Computed values

## Ca3GeO [Imma], +2.25% uniaxial strain along [010], other dimensions held
HSE06 results
calculated smallest direct gap: 0.550 eV
energy relative to the unstrained cell: 4.055 meV/atom
uniaxial stress, positive in tension: 2.634 GPa
measured: Ca3GeO (Imma): optical gap = 0.8 eV (from a Tauc plot for a direct gap, at room temperature, by diffuse reflectance, on a pressed powder)

## rhombohedral ScAuTe$_2$ [#166]
SCAN+rVV10 results
calculated band gap: 0.00 eV